DFT results

At the MACE-MPA-0 (machine-learned potential) level, AuIn4 [#88] shows a single-crystal elastic constant C44 of 7.21 GPa, a Poisson's ratio (Voigt–Reuss–Hill average) of 0.403, a speed of sound (longitudinal, polycrystalline) of 2.464 km s⁻¹, a polycrystalline transverse sound velocity of 0.994 km s⁻¹ and a θD^el of 113.8 K.

According to MACE-MPA-0 (machine-learned potential), Cr3Ga2 [P4/mbm] (remark: not the ground state) has a mean atomic volume of 14.0 Å³/atom.

At the DFT-r2SCAN level, Ta3Cu5 [#123] ((001) biaxial strain, ε∥ = +2.4%, ε⊥ = 0) shows a N(E) within ~0.2 eV of EF of 0.879 states/eV per atom and an average in-plane stress (tensile positive) of 8.556 GPa.

At the DFT-PBEsol level, SrCaS4 [#125] shows a lowest optical phonon frequency at Γ (imaginary shown as negative) of 62.40 1/cm, an optical absorption threshold at 10 per micron of 2.714 eV, a reflectance R at λ = 589 nm of 23.95 %, a refractive index at a wavelength of 589 nm of 2.915, an extinction coefficient κ (λ = 589 nm) of 0.064 and a refractive index at a wavelength of 193 nm of 2.171.

According to DFT-r2SCAN, In6AlP3As4 [#160] (under 2 GPa pressure) has a unit-cell parameter a of 3.864 Å, a unit cell dimension c of 67.57 Å, a density ρ of 6.321 g cm⁻³, an average nearest-neighbor distance of 2.724 Å, a shortest As–X distance (X in the first shell) of 2.781 Å and a longest center-to-vertex distance in the As coordination polyhedron of 2.823 Å.

According to DFT-r2SCAN, iron thioindate [#82] has a mean atomic volume of 24.4 Å³/atom.

According to DFT-r2SCAN, Mg4TiSnO8 [#2] (-1.5% biaxial strain parallel to (001)) has an effective mass of electrons of 1.24 m_e.

At the r2SCAN50 level, MgNiSn2O6 [R3] (spins ferromagnetic) shows a maximum local spin moment of 1.843 μB.

According to DFT (LDA), YSH [#187] has a mean atomic volume of 14.2 Å³/atom.

According to DFT-PBEsol, Ti2MnFeIr2Al2 [#115] has a compression modulus of 227 GPa.

At the DFT-HSE06 level, La2FeAlO6 [#123] shows a maximum local spin moment of 4.127 μB.

According to DFT-r2SCAN, Ti10TaNb [#12] (+1.2% biaxial strain parallel to (001)) has a N(E) within ~0.4 eV of EF of 1.471 states/eV per atom, a strain energy of 0.789 meV atom⁻¹ and an average in-plane stress (tensile positive) of 0.552 GPa.

At the CHGNet 0.3.0 (machine-learned potential) level, KMnVF6 [#149] shows a single-crystal elastic constant C44 of 5.77 GPa, a Poisson's ratio (Voigt–Reuss–Hill average) of 0.347, a speed of sound (longitudinal, polycrystalline) of 3.234 km s⁻¹, a polycrystalline transverse sound velocity of 1.564 km s⁻¹ and a θD^el of 203.8 K.

At the r2SCANh level, double perovskite cesium sodium scandium chloride shows a mean atomic volume of 28.9 Å³/atom.

At the r2SCAN+SOC level, CrIr3 [#221] (+0.75% uniaxial strain parallel to [111]) shows a N(E) within ~0.2 eV of EF of 0.693 states/eV per atom, a maximum local spin moment of 2.485 μB and a largest magnitude of the atomic orbital moment μL of 0.081 μB.

According to DFT-PBEsol, NbIr3 [#221] has a single-crystal elastic constant C44 of 270.1 GPa, a Poisson's ratio (Voigt–Reuss–Hill average) of 0.238, a speed of sound (longitudinal, polycrystalline) of 5.825 km s⁻¹, a polycrystalline transverse sound velocity of 3.417 km s⁻¹ and a θD^el of 461.1 K.

According to DFT (LDA), Cd2HgS2Te [Imm2] (remark: doubtful: it includes the strain energy of another functional's geometry) has a formation enthalpy of -0.45 eV atom⁻¹.

Experiment gives unstrained ZnS (phase not stated) a density of 4.04 g/cm³. At the DFT-r2SCAN level, zinc(II) sulfide [#186] (+1% biaxial strain parallel to (0001)) shows a unit-cell parameter a of 3.848 Å, a unit cell dimension c of 43.30 Å, a density ρ of 4.080 g cm⁻³, an average nearest-neighbor distance of 2.336 Å, a shortest Zn–X distance (X in the first shell) of 2.335 Å and a longest center-to-vertex distance in the Zn coordination polyhedron of 2.348 Å.

At the DFT-r2SCAN level, tetragonal yttrium oxyfluoride [#129] (in the PuOF lattice) shows a lowest optical phonon frequency at Γ (imaginary shown as negative) of -41.23 1/cm.

In the lab, MnBr2 (P-3m1) shows a band gap of 5.1 eV (film, 2 layers, 1.7 K, scanning tunnelling spectroscopy). At the evGW0@r2SCAN level, manganese dibromide [#12] shows a calculated Eg of 6.66 eV.

According to rVV10, C2I4O2Pt2 [#15] (under 2 GPa pressure) has an orientationally averaged effective hole mass (harmonic average) of 1.565 m_e.

According to DFT-r2SCAN, V3Pd7 [C2/m] (spins alternating (010) planes) has a density ρ of 10.18 g cm⁻³ and an average nearest-neighbor distance of 2.702 Å.

According to DFT-r2SCAN, SrGaTaO5 [#15] has an effective mass of electrons of 0.73 m_e.

At the SevenNet-0 (machine-learned potential) level, KRhCl6 [#148] (remark: doubtful: it relaxed to a cell whose proportions differ from the given one's by over 8%) shows a single-crystal elastic constant C11 of 6.92 GPa, a single-crystal elastic constant C12 of 6.20 GPa, a single-crystal elastic constant C13 of 6.33 GPa, a single-crystal elastic constant C33 of 16.16 GPa and a single-crystal elastic constant C44 of 1.76 GPa.

According to DFT-r2SCAN, Pb5STe2Se2 [#44] (+0.5% uniaxial strain parallel to [010]) has a mean atomic volume of 31.2 Å³/atom.

At the DFT-r2SCAN level, Mg2ScTiIr2Zn2 [P-4m2] (on the lattice of Mg2TiVIr2Zn2) shows a compression modulus of 175 GPa.

At the DFT-r2SCAN level, Ru3Ir3Co [#8] (parallel spins) shows a total magnetic moment per atom of 0.29 μ_B/atom.

According to DFT-PBEsol, Hf2Nb2WC5 [R3m] (-0.8% biaxial strain in the (0001) plane) has a N(E) within ~0.2 eV of EF of 0.265 states/eV per atom, a strain energy of 2.767 meV atom⁻¹ and an average in-plane stress (tensile positive) of -4.972 GPa.

According to PET-OMAD-S (machine-learned potential), Ga3Al5N7P [P3m1] has a mean atomic volume of 11.7 Å³/atom.

According to DFT-HSE06, LaIr2Ga2 [#129] has a formation enthalpy of -0.86 eV atom⁻¹.

According to DFT-r2SCAN, AgAl2S4 [#111] has a mean atomic volume of 22.0 Å³/atom.

According to PBEsol+DMFT, TaRuCoGa [#111] has a maximum dynamically screened moment of a d shell in the paramagnetic state of 0.605 μB, a largest instantaneous d-electron local moment of 1.505 μB and a quasiparticle mass enhancement of 1.670.